At the r2SCAN meta-GGA level, Ni3Zn18Si19P40 [P1, No. 1] shows a volume per atom of 18.6 Å³ per atom.

At the r2SCAN meta-GGA level, TiW3C4 [R3m, No. 160] shows a volume per atom of 10.3 Å³ per atom.

According to r2SCAN+rVV10, HgPtS2 [P2_1/c, No. 14] has a volume per atom of 20.6 Å³ per atom.

At the r2SCAN meta-GGA level, CsLaIr4Ge2Si2 [P4mm] shows a volume per atom of 21.5 Å³ per atom.

According to r2SCAN meta-GGA, TlAgZn2Se4 [I-42m, No. 121] has a volume per atom of 25.8 Å³ per atom.

According to r2SCAN+rVV10, magnesium tin nitride (MgSnN2) [R-3m, No. 166] has a volume per atom of 11.1 Å³ per atom.

According to r2SCAN meta-GGA, Mg6AlO8 [Fm-3m, No. 225] has a volume per atom of 9.7 Å³ per atom.

At the r2SCAN+rVV10 level, Li2Al2GeTe6 [I-42d, No. 122] shows a volume per atom of 31.2 Å³ per atom.

According to r2SCAN meta-GGA, Li6Rh4Pt8Ge3Si3 [C2/m, No. 12] has a volume per atom of 13.0 Å³ per atom.

At the r2SCAN meta-GGA level, NiCo3Sn6Te6 [R-3, No. 148] shows a volume per atom of 24.1 Å³ per atom.

At the r2SCAN meta-GGA level, La6Mg20In3 [R-3m, No. 166] shows a volume per atom of 26.1 Å³ per atom.

According to r2SCAN meta-GGA, Sc3HfCN4 [Cmmm] has a volume per atom of 13.9 Å³ per atom.

According to r2SCAN meta-GGA, Mg2Ir5AlB2 [P4/mbm, No. 127] has a volume per atom of 12.9 Å³ per atom.

According to revTPSS, nickel monoboride (NiB) [Pnma, No. 62] has a volume per atom of 7.8 Å³ per atom. Experiment gives NiB (Cmcm) a volume of 8.02 Å³/atom (diffraction).

At the r2SCAN+rVV10 level, Ca4Be3(SeO4)F12 [P-4m2, No. 115] shows a volume per atom of 12.3 Å³ per atom.

At the r2SCAN meta-GGA level, Mg2VB5 [R-3m, No. 166] shows a volume per atom of 9.6 Å³ per atom.

According to r2SCAN meta-GGA, RuZnAl2 [Fm-3m, No. 225] has a volume per atom of 13.7 Å³ per atom.

At the r2SCAN meta-GGA level, Y12RuGe8Si3 [Amm2, No. 38] shows a volume per atom of 22.6 Å³ per atom.

According to r2SCAN meta-GGA, perovskite-type YRh3B [Pm-3m] has a volume per atom of 14.6 Å³ per atom. In experiments on it, the volume is 14.44 Å³/atom (diffraction).

According to r2SCAN meta-GGA, TiCoGa4Al [P4/mmm, No. 123] has a volume per atom of 14.9 Å³ per atom.

According to r2SCAN meta-GGA, Fe5Al6 [Immm, No. 71] has a volume per atom of 13.3 Å³ per atom.

At the r2SCAN+rVV10 level, KC8 [Fddd] shows a volume per atom of 12.4 Å³ per atom.

At the r2SCAN meta-GGA level, lithium stannate (Li2SnO3) [C2/m, No. 12] shows a volume per atom of 9.9 Å³ per atom.

According to HSE06+D3, Mg3Sc2Al8Te8S10 [P2/m, No. 10] has a volume per atom of 24.4 Å³ per atom.

At the r2SCAN meta-GGA level, Ti7C5As4 [R-3m] shows a volume per atom of 12.9 Å³ per atom.

According to r2SCAN meta-GGA, Zr4NbSi4 [Pnma, No. 62] has a volume per atom of 17.9 Å³ per atom.

According to r2SCAN meta-GGA, MnCo [Cmmm, No. 65] has a volume per atom of 12.1 Å³ per atom.

According to HSEsol, LiSr2SiF [Pmma, No. 51] has a volume per atom of 25.3 Å³ per atom.

At the r2SCAN meta-GGA level, Ca4CdO5 [I4/m, No. 87] shows a volume per atom of 13.6 Å³ per atom.

At the revTPSS level, Ce3BiO4 [P4/mmm] shows a volume per atom of 18.2 Å³ per atom.

According to r2SCAN+rVV10, CsSi2P3 [P-4m2] has a volume per atom of 23.7 Å³ per atom.

At the r2SCAN meta-GGA level, ScZr4N4 [I4/m, No. 87] shows a volume per atom of 13.4 Å³ per atom.